GGA-PBE gives Ti2MoPt (Fm-3m) a formation energy per atom of -0.64 eV/atom.

GGA-PBEsol gives NiSi (F-43m) (at 12 GPa) a cell parameter a of 4.933 Å, a mass density of 4.801 g/cc, an average nearest-neighbor distance of 2.136 Å and a mean Ni-site bond distance (CN = 4) of 2.136 Å. Experiment gives NiSi (Pnma) at ambient pressure a density of 5.92 g/cm³.

PET-OMat-S (machine-learned potential) gives TiMo3Te8 (P-6m2) (remark: doubtful: it includes the strain energy of another functional's geometry) a formation energy per atom of -0.34 eV/atom.

HSEsol predicts that MgZn3O4 (Cm) has a computed band-gap energy of 2.94 eV. In the lab, Mg0.25Zn0.75O (alloy, wurtzite, P63mc) shows a band gap of 3.8 eV (film, 300 K, optical absorption).

PET-OMat-S (machine-learned potential) gives ScInN2 (R-3m) ((11-20)-plane biaxial strain: +2%) a lowest ω_opt(Γ) (< 0 if imaginary) of 108.4 1/cm.

HSE06 gives NiPSe3 (R3) a computed minimum vertical band gap of 2.493 eV and a maximum site-projected spin moment of 1.444 μ_B. In the lab, NiPSe3 (C2/m) shows an optical gap of 1.2 eV.

rigid-ion Morse (force field) predicts that MgGeO3 (R-3) (on the lattice of MgTiO3) has a bulk modulus of 133 GPa. Experiment gives unstrained MgGeO3 (ilmenite, R-3) a bulk modulus of 195 GPa (powder, isothermal, diamond anvil cell XRD).

GGA-PBEsol gives Cd2SeTe (R3m) a lowest ω_opt(Γ) (< 0 if imaginary) of 30.58 1/cm.

GGA-PBE predicts that IrFe2Pt (P4/mmm) has a DOS near EF (about ±0.4 eV) of 0.813 states/eV per atom and a maximum site-projected spin moment of 2.782 μ_B. In experiments on FePt0.5Ir0.5 (alloy), the ordered moment is 3 μB (powder, for Fe, neutron diffraction).

HSE06@PBE predicts that InGa3Te4 (P3m1) has a computed minimum vertical band gap of 0.840 eV.

r²SCAN gives 3C-silicon carbide ((110)-plane biaxial strain: +1.5%) a volume of 10.6 Å³/atom. Measurements on unstrained SiC (F-43m) find a volume of 10.35 Å³/atom (diffraction).

mBJ predicts that Hf3SiO8 (Immm) (+1.6% uniaxial strain along [010]) has a computed band-gap energy of 4.65 eV.

GGA-PBE gives SmFeCo3B (P6/mmm) a formation energy per atom of -0.28 eV/atom.

PET-OMat-S (machine-learned potential) gives AlAgTe2 (P-421m) a volume of 26.2 Å³/atom. Measurements on AlAgTe2 (I-42d) find a volume of 29.31 Å³/atom (diffraction).

r²SCAN predicts that CaCr4S8 (R-3m) (spins alternating (10-10) planes) (remark: doubtful: it includes the strain energy of another functional's geometry) has an energy difference ΔE relative to the ferromagnetically initialised solution of 55.10 meV per Cr atom.

rev-vdW-DF2 predicts that In2VPO8 (Amm2) (+3.6% biaxial strain in the (001) plane) has a strain energy Es of 19.20 meV/atom and a mean in-plane normal stress in the tension-positive convention of 6.233 GPa.